At the PBEsol level, MgAl3 in Cmmm shows a cell length a of 5.817 angstrom, a lattice parameter b of 8.196 angstrom and a c-axis length of 2.938 angstrom.
According to PBEsol, Ti3CN2 in I4/mmm has a cell length a of 2.991 angstrom, a c-axis length of 12.74 angstrom, a density of 5.353 g/cm^3, a mean nearest-neighbour distance of 2.108 angstrom and a shortest nearest-neighbor distance of 2.102 angstrom.
According to PBEsol, rhombohedral antimony (at a (0001) biaxial strain of -2%) has a cell length a of 4.240 angstrom and a c-axis length of 11.30 angstrom. Measurements on unstrained Sb (A7 (Sb-I), R-3m) find a = 4.301 Å (4 K, X-ray diffraction).
At the PBE level, Li2ZnVO4 in P-6m2 shows a cell length a of 3.392 angstrom and a c-axis length of 8.330 angstrom.
At the PBEsol level, I_Se in Cd4Te3Se in P-43m (on 1 of 4 sublattice sites) shows a cell length a of 6.450 angstrom, an average distance from the impurity site to the 4 nearest atoms of 3.062 angstrom and a ΔV_atom/V_atom of 2.731 %.
At the r2SCAN level, Bi_Sn (next to 2 C and 2 Ge) in SnSi2CGe2 in P1 (on 1 of 6 sublattice sites) shows a cell length a of 3.697 angstrom, a lattice parameter b of 7.721 angstrom, a c-axis length of 8.550 angstrom, an average distance from the impurity site to the 4 nearest atoms of 2.698 angstrom and a ΔV_atom/V_atom of 0.744 %.
According to r2SCAN, B2SbAs in R3m has a cell length a of 3.560 angstrom and a c-axis length of 34.88 angstrom.
According to PBEsol, TaNbAl6 in C2/m has a cell length a of 9.353 angstrom, a lattice parameter b of 3.826 angstrom and a c-axis length of 7.655 angstrom.
At the PBEsol level, InGa2Al3P6 in Cm shows a cell length a of 12.95 angstrom, a lattice parameter b of 3.905 angstrom and a c-axis length of 11.06 angstrom.
According to PBEsol, Hf_Zr (next to 2 Al, 3 Pb and 6 Zr) in Zr4AlPb in P-6m2 (on 1 of 24 sublattice sites) has a cell length a of 4.983 angstrom, a c-axis length of 5.887 angstrom, an average distance from the impurity site to the 11 nearest atoms of 3.082 angstrom and a ΔV_atom/V_atom of -0.131 %.
According to PBE, Pb_Hg (site 3 of 3) in Hg3Zn5S8 in P3m1 (on 1 of 9 sublattice sites) has a cell length a of 3.976 angstrom, a c-axis length of 26.66 angstrom, an average distance from the impurity site to the 4 nearest atoms of 2.773 angstrom and a ΔV_atom/V_atom of 1.141 %.
At the r2SCAN level, In3P2Sb in C222 shows a cell length a of 6.121 angstrom, a lattice parameter b of 18.33 angstrom and a c-axis length of 6.128 angstrom.
At the PBEsol level, FeCoB2 in P21/m shows a cell length a of 3.921 angstrom, a lattice parameter b of 3.003 angstrom, a c-axis length of 5.182 angstrom and an angle between the a and c axes of the conventional cell of 90.65 degrees.
At the PBE level, I_S (site 2 of 2) in Cd4S3Te in Amm2 (16.7% I doping) shows a cell length a of 4.427 angstrom, a lattice parameter b of 8.772 angstrom, a c-axis length of 12.57 angstrom, an average distance from the impurity site to the 4 nearest atoms of 3.061 angstrom and a ΔV_atom/V_atom of 7.216 %.
According to PBEsol, W substituting for Hf in rock-salt HfC in Fm-3m (6.25% W) has a cell length a of 4.584 angstrom, an average distance from the impurity site to the 6 nearest atoms of 2.229 angstrom and a ΔV_atom/V_atom of -1.342 %.
At the PBE level, C substituting for N (site 1 of 2) in beta-Si3N4 in P63/m (1 in 16) shows a cell length a of 7.723 angstrom, a c-axis length of 2.920 angstrom, an average distance from the impurity site to the 3 nearest atoms of 1.824 angstrom and a ΔV_atom/V_atom of 1.448 %.